Computed values

Compound & Symmetry & Case & expt. & Method & Remark & Result \\
\hline
Zr4AuGe (zirconium gold germanide) & I422, no. 97 & - & - & HSE06 hybrid DFT & - & average DOS within approximately ±0.2 eV of the Fermi level 0.957 states/eV per atom; isotropic shear modulus μ (Hill approximation) 29.75 GPa; polycrystalline Young's modulus (Hill) 82.71 GPa; C11 151.6 GPa; C12 122.7 GPa; C13 106.0 GPa \\
aluminum monoselenide (AlSe) & R-3m, no. 166 & keeping the AlTe lattice & - & rev-vdW-DF2 & - & calculated band gap 0.46 eV \\
AlGa3N3Sb & Cm, no. 8 & - & - & r2SCAN meta-GGA & - & formation energy from the elements -0.27 eV atom⁻¹ \\
Ba2SrO3 (barium strontium oxide) & Cmcm, no. 63 & - & - & DFT (PBEsol) & without LO-TO splitting & top zone-centre optical mode 443 cm-1 \\
SrCd5O6 (strontium cadmium oxide) & C2/m, no. 12 & - & - & DFT (PBEsol) & - & formation energy from the elements -1.37 eV atom⁻¹ \\
Au3Cu2In & P-6m2 & - & - & mBEEF & - & calculated band gap 0.00 eV \\
ordered Ga0.25Al0.75N & P-4m2, no. 115 & - & - & HSE06+BSE & - & 589 nm refractive index with excitonic contributions included 2.264 \\
TiNbNi2Zn2 & P-3m1 & at 5 GPa & - & rVV10 & - & volume 13.6 Å3/atom \\
ordered Ta0.5Nb0.5 & Fd-3m, no. 227 & - & Ta0.5Nb0.5 (alloy, Im-3m): Debye temperature 239 K (calorimetric, T³ term of normal-state heat capacity) & DFT (PBEsol) & - & C44 50.82 GPa; Poisson's ratio (Hill) 0.367; longitudinal wave speed c_L in a polycrystal 4.600 km/s; isotropic aggregate V_S 2.106 km/s; elastic Debye temperature θ_D 271.8 K \\
PbHgSe2 (lead mercury selenide) & P3m1, no. 156 & - & - & SOGGA11 & - & C13 18.93 GPa; C33 28.33 GPa; C44 3.03 GPa; Poisson's ratio (Hill) 0.398; longitudinal wave speed c_L in a polycrystal 2.230 km/s; isotropic aggregate V_S 0.920 km/s \\
CaIrRuGe2 (calcium iridium ruthenium germanide) & I-4m2, no. 119 & - & - & PET-OMat-S (machine-learned potential) & - & volume 18.4 Å3/atom \\
ordered In0.5Al0.5N & P3m1, no. 156 & -0.75% [0001] uniaxial strain & - & PBEsol on HSE06 bands with spin–orbit coupling & - & directionally averaged electron mobility at 300 K 805.5 cm² V⁻¹ s⁻¹; μ_e along the stress axis at 300 K 723.3 cm² V⁻¹ s⁻¹; average μ_e perpendicular to the stress direction at T = 300 K 846.6 cm² V⁻¹ s⁻¹; hole mobility at 300 K averaged over x, y and z 32.29 cm² V⁻¹ s⁻¹; hole mobility along the stress direction at 300 K 0.570 cm² V⁻¹ s⁻¹; average hole mobility perpendicular to the stress at 300 K 48.15 cm² V⁻¹ s⁻¹ \\
ordered Al0.25Ga0.75OF & P-6m2, no. 187 & - & - & HISS+SOC & - & directional harmonic mean hole mass ⟨1/m_h*⟩⁻¹ 2.199 m_e \\
scandium orthophosphate (ScPO4) & P2/c, no. 13 & - & - & vdW-DF & doubtful: it includes the strain energy of another functional's geometry & formation energy from the elements -2.55 eV atom⁻¹ \\
intermetallic Mg2Y & I4/mmm, no. 139 & - & - & MACE-MPA-0 (machine-learned potential) & - & bulk modulus B_0 35 GPa \\
sulphur (S) & Cmcm, no. 63 & P = 6 GPa & S (Fddd) at ambient pressure: highest zone-centre phonon 476.8 cm⁻¹ (vibrational spectroscopy below 20 K) & r²SCAN+D3(BJ) & without LO-TO splitting & top zone-centre optical mode 764 cm-1 \\